Simulation summary

1. monoclinic CoPdPt2Si4 (Pm, No. 6): r²SCAN calculated band gap 0.0 eV
2. orthorhombic Al2FeMn3V2 (Fmmm, No. 69): optPBE-vdW (remark: doubtful) calculated band gap 0.0 eV
3. C54 Al2Ru, -2% biaxial strain in the (001) plane: r²SCAN+rVV10 (remark: doubtful: the gap is so narrow that the bands may be crossed or inverted) calculated band gap 0.0 eV [measured: unstrained Al2Ru (Fddd): band gap 0.3 eV (polycrystal, 95% dense, Arrhenius fit of resistivity above 500 K)]
4. monoclinic HfTaTe6Zr (Cm, No. 8): HSE06+D3(BJ) calculated band gap 0.0 eV